According to r²SCAN, SrPbZr$_{2}$O$_{6}$ [Pmm2] has a density of 6.565 g/cm³, a mean distance to the nearest neighbour of 2.152 Å, a lattice constant a of 4.129 Å, a lattice constant b of 8.298 Å, a lattice constant c of 4.232 Å and a mean distance from the Sr site to its 4 nearest neighbours of 2.721 Å.
At the PBEsol level, HfSi$_{2}$CGe$_{2}$ [Imm2] shows a volume of 18 Å³ per atom.
According to r²SCAN, ordered Sn$_{0.5}$Si$_{0.5}$O$_{2}$ [Pmn2$_{1}$] has an electron effective mass of 0.32 electron masses.
At the PBEsol level, body-centered tetragonal zinc oxide (+2% biaxial strain in the (001) plane) shows a strain normal to the (001) plane of -2.046 %.
At the PBE level, LiBiHf$_{2}$O$_{6}$ [P4/mmm] shows a volume of 14 Å³ per atom.
At the MACE-MPA-0 (machine-learned potential) level, rutile SnO2 [P42/mnm] (started as Imma) shows a bulk modulus of 174 GPa. Measurements on it find a bulk modulus of 205 GPa.
At the PBE level, LiBeAs [P4/nmm] shows a hole mass (harmonic mean over directions) of 0.286 m_e.
According to PBEsol, Zr$_{2}$CuSe$_{4}$ [Fd$\bar{3}$m] has a formation energy of -1.1 eV per atom.
According to Tersoff (force field), GeSi$_{5}$ [Imm2] (+3% uniaxial strain along [001], other dimensions held) (remark: without LO-TO splitting) has a highest zone-center phonon of 510 cm⁻¹.
According to GFN1-xTB (tight binding), TiO [Pm-3m] has a volume of 11 Å³ per atom. Measurements on TiO (Fm-3m) find a volume of 9.89 Å³/atom (diffraction).
At the PBE+U level, GeTi$_{2}$O$_{6}$ [C2] shows a computed smallest direct gap of 4.067 eV.
At the PBEsol level, L12 Pt$_{3}$Ga (on the lattice of Pt3Al) shows a mean distance to the nearest neighbour of 2.738 Å and a mean distance from the Ga site to its 12 nearest neighbours of 2.738 Å.
According to rSCAN, body-centered cubic tantalum has a density of states within about 0.2 eV of the Fermi level of 1.264 states/eV per atom and a mean Fermi velocity of 6.154 10⁵ m/s.
At the PET-OMat-S (machine-learned potential) level, ordered Ta$_{0.6}$Nb$_{0.4}$C [C2/m] shows a bulk modulus of 304 GPa.
According to PBE, Er$_{3}$Co$_{11}$C$_{4}$ [P6/mmm] has a formation energy of -0.2 eV per atom.
According to PBEsol, ZrTaC$_{2}$ [R$\bar{3}$m] has a formation energy of -0.9 eV per atom.
According to r²SCAN, NiCoIrAl3 [P4mm] has a magnetic moment of 0.1 μB per atom.
At the WC level, Ag$_{2}$F$_{3}$ [R$\bar{3}$c] shows a volume of 15 Å³ per atom.
According to PBEsol, Co$_{2}$PdGe [Fm$\bar{3}$m] has a computed band gap of 0.0 eV.
According to r²SCAN, Na$_{2}$Hf$_{3}$Cl$_{8}$ [R3m] has a hole mass (harmonic mean over directions) of 1.990 m_e.
According to r2SCAN+D3(BJ)-ATM, Sn$_{3}$N$_{4}$ (tin nitride) [I$\bar{4}$3d] has a computed smallest direct gap of 0.601 eV. Measurements on Sn3N4 (Fd-3m) find a band gap of 1.6 eV (powder, soft X-ray absorption and emission spectroscopy).
According to PBEsol, K$_{2}$Na$_{2}$OI$_{2}$ [I4/mmm] (remark: without LO-TO splitting) has a highest zone-center phonon of 385 cm⁻¹.
According to PBE, Cu$_{3}$Sn [P6$_{3}$/mmc] has a density of 8.762 g/cm³, a mean distance to the nearest neighbour of 2.650 Å, a lattice constant a of 5.611 Å, a lattice constant c of 4.300 Å and a mean distance from the Cu site to its 12 nearest neighbours of 2.739 Å. In the lab, Cu3Sn (phase not stated) shows a density of 8.9 g/cm³ (298 K).
At the PBEsol level, Y$_{2}$FeCo$_{3}$B$_{4}$ [C222] (+2.4% uniaxial strain along [001]) shows a density of states within about 0.2 eV of the Fermi level of 0.400 states/eV per atom, an energy relative to the unstrained cell of 6.732 meV/atom and a uniaxial stress, positive in tension of 7.941 GPa.